Crystal  Space group  Case  Theory  Result  experimental value
Co-Ag-Cu compound Co2AgCu  Cm  -  PBEsol  lattice constant a 8.394 Å; lattice constant b 2.582 Å; lattice constant c 4.619 Å; density 9.744 g/cm³; mean distance to the nearest neighbour 2.463 Å; β of the conventional cell 99.95 °  -
ordered Mg0.25Zn0.75O  Pmm2  N incorporated on the O sublattice (NO) (next to 2 Mg and 2 Zn), 12.5% N  PBEsol  lattice constant a 3.224 Å; lattice constant b 6.452 Å; lattice constant c 4.587 Å; mean distance from the doped site to its 4 nearest neighbours 1.976 Å; change in volume per atom 0.698 %  -
MoSSe  P3m1  -  PBE+D3(BJ)  lattice constant a 3.211 Å; lattice constant c 24.80 Å  MoSSe (P3m1): a = 3.25 Å (film, 1 layer, 13 K, STM height profile)
monoclinic gadolinium niobate  -  -  PBE  lattice constant a 7.226 Å; lattice constant b 11.23 Å; lattice constant c 5.171 Å; β of the conventional cell 132.0 °  b = 11.09 Å (diffraction, on the paper's own axes)
Ba2MnFeO6  P4/mmm  F substituting for O (next to 2 Mn), 4.17% F  PBEsol  lattice constant a 3.903 Å; lattice constant c 7.791 Å; mean distance from the doped site to its 2 nearest neighbours 2.085 Å; change in volume per atom 1.077 %  -
In4PAs3  Cmm2  -  PBE  lattice constant a 8.679 Å; lattice constant b 17.33 Å; lattice constant c 6.126 Å  -
Pd-Ni compound PdNi3  P4/mmm  -  PBE  lattice constant a 2.618 Å; lattice constant c 14.13 Å  -
L12 YPt3  Pm-3m  Ni substituting for Pt, 1 in 24  PBEsol  lattice constant a 4.054 Å; mean distance from the doped site to its 12 nearest neighbours 2.839 Å; change in volume per atom -0.616 %  -
rutile GeO2  P42/mnm  P substituting for O, under -2% of biaxial strain in the (001) plane, 1 in 16  PBEsol  lattice constant a 4.342 Å; lattice constant c 3.062 Å; mean distance from the doped site to its 3 nearest neighbours 2.190 Å; change in volume per atom 4.729 %  -
BaPSe3  P2_1/c  -  PBE  lattice constant a 7.143 Å; lattice constant b 8.129 Å; lattice constant c 12.50 Å; density 4.460 g/cm³; mean distance to the nearest neighbour 2.439 Å; β of the conventional cell 123.7 °  a = 7.046 Å (single crystal, single-crystal X-ray diffraction, on the paper's own axes)
Fe-Co-Pd-Ni compound Fe5CoPd2Ni2  P2/m  -  PBE  lattice constant a 6.363 Å; lattice constant b 2.646 Å; lattice constant c 7.597 Å  -
ordered W0.25Mo0.75Se0.75Te1.25  Pm  -  PBE+D3(BJ)  lattice constant a 6.085 Å; lattice constant b 3.392 Å; lattice constant c 13.18 Å  -